AlGeTa in #43 was studied in r²SCAN, where its magnetization M equals 0.0 μB/atom.

Within r2SCAN+rVV10, Hf2Se in #194 is found to have a formation energy of -1.0 eV per atom.

Within HSE, NaLiGa2Si4O12 in C2 is found to have a computed min. direct gap of 6.58 eV, a computed SOC-corrected band gap of 6.44 eV, a theoretical density of 3.79 g/cm³ and an E_hull (compound itself excluded from the hull) of 29 meV atom⁻¹.

Within r2SCAN+U, Ruddlesden–Popper Ca3Mn2O7 in #36 is found to have a bulk modulus B0 of 165 GPa.

Within r²SCAN, α-Si3Ta5 in #140 is found to have a theoretical density of 13.02 g/cm³, an E_hull (compound itself excluded from the hull) of -61 meV atom⁻¹, an atomization energy per atom of 7.35 eV per atom and an electronic DOS g(EF) of 0.33 per eV per atom. Measurements on it find a density of 12.66 g/cm³ (tetragonal).

CdMg3Te4 in #215 was studied in AMSET without the carriers' screening of phonons (r2SCAN's bands fitted to HSE06's, with spin-orbit coupling), where its n-type carrier mobility at 900 K computed with AMSET equals 51 cm²/(V s), its maximum n-type power factor at 900 K (AMSET) equals 5.1 μW/(cm K²), its Seebeck coefficient calculated with AMSET at 900 K and an electron concentration of 10¹⁹ cm⁻³ equals -240 uV/K, its ZT at optimal n-type doping (T = 900 K, assumed κL) equals 0.33, its second-best-axis μn at 900 K computed with AMSET equals 51 cm²/(V s) and its polar optical phonon scattering rate of electrons in the pure crystal at 900 K equals 153.4 per ps.

Tb2Al in Pnma was studied in Meep, on r2SCAN, where its photomask dense-line image contrast equals 93.9 % and its reticle-induced offset in best focus between two pitches equals 11.3 nm.

HgPm4S2 in #63 was studied in r2SCAN+rVV10, where its volume equals 27 Å^3/atom.

In7Te10 in #155 was studied in r²SCAN, where its largest eigenvalue of κ_lat (r2SCAN, phonon BTE, T = 300 K) equals 0.89 W/mK and its proportion of κ_lat remaining with grain-boundary scattering in 50 nm grains at 300 K (r²SCAN meta-GGA) equals 46.8 %.

Within r2SCAN+U, Ho3O6V in #148 is found to have a theoretical density of 7.98 g/cm³ and an E_hull (compound itself excluded from the hull) of 19 meV atom⁻¹.

Within r²SCAN, Ge3Pb in #115 is found to have a formation energy of 0.2 eV per atom.

Within r²SCAN, Fe7Mn in #47 is found to have a modulus of rigidity of 64 GPa and a Young's modulus of 169 GPa.

TaGe2 in P6222 was studied in optB86b-vdW, where its volume equals 16 Å^3/atom. In the lab, TaGe2 (P6222) shows a volume of 15.79 Å³/atom (diffraction).

FeSb2Sc6 in #189 was studied in r²SCAN, where its magnetization M equals 0.1 μB/atom.

Se3Sn4Te in #6 was studied in r2SCAN+rVV10, where its aa component of the lattice thermal conductivity tensor at 300 K (BTE with r2SCAN force constants) equals 1.01 W/mK, its phonon thermal conductivity along b at 300 K from r²SCAN Boltzmann transport calculations equals 2.23 W/mK, its lattice thermal conductivity along [001] at 300 K obtained by solving the BTE with r2SCAN force constants equals 0.58 W/mK, its MFP below which phonons contribute 50% of κ_lat at 300 K (r²SCAN, BTE) equals 12.0 nm, its isotopically pure average lattice thermal conductivity at 300 K (r2SCAN, BTE) equals 1.30 W/mK and its proportion of heat-carrying phonon scattering due to four-phonon interactions in an r2SCAN BTE calculation at 300 K equals 14.8 %.

Within r²SCAN, the (0001) surface plane of C2NV6 in #162 is found to have a vacuum work function of 4.8 eV.

Within r²SCAN, the (10-3) surface plane of Ge3Ni4Si in #11 (treated as non-magnetic) is found to have a specific surface energy of 1.5 J/m^2.

AgAlCl4 in #82 was studied in r2SCAN+rVV10, where its bulk modulus B0 equals 13 GPa.

The (10-10) surface of Ti6CSe2 in P-62m was studied in r²SCAN, where its vacuum work function equals 3.5 eV.

O3Sn2Sr in #62 was studied in r2SCAN+rVV10, where its theoretical density equals 5.28 g/cm³, its E_hull (compound itself excluded from the hull) equals 136 meV atom⁻¹ and its atomization energy per atom equals 4.91 eV per atom.

Within r²SCAN, the (100) surface plane of HgMg3Te4 in #215 is found to have a specific surface energy of 0.3 J/m^2.

Within r²SCAN, AuHfNi in #107 is found to have a volume of 16 Å^3/atom.

Within Boltzmann equation in r2SCAN, CaGeO5Zr in #2 is found to have a Wigner coherence term as a fraction of the total lattice thermal conductivity at 300 K (r2SCAN, Boltzmann transport) of 20.48 %, a κL anisotropy (max/min) at 300 K from the r²SCAN phonon BTE of 1.35, a smallest principal value of the lattice thermal conductivity tensor at 300 K from the Boltzmann transport equation with r²SCAN of 2.32 W/mK, a mean relative phonon linewidth at 300 K (r2SCAN) of 3.5 % and a Tr(κL)/3 at 300 K from DFT (r2SCAN) and the Boltzmann transport equation of 2.78 W/mK.

C3HfZr2 in #164 was studied in Ziman's formula (on r2SCAN's electron-phonon coupling, with PBEsol's spin-orbit correction), where its phonon-limited TCR at 300 K (r2SCAN, including any SOC correction) equals 0.507 % per K.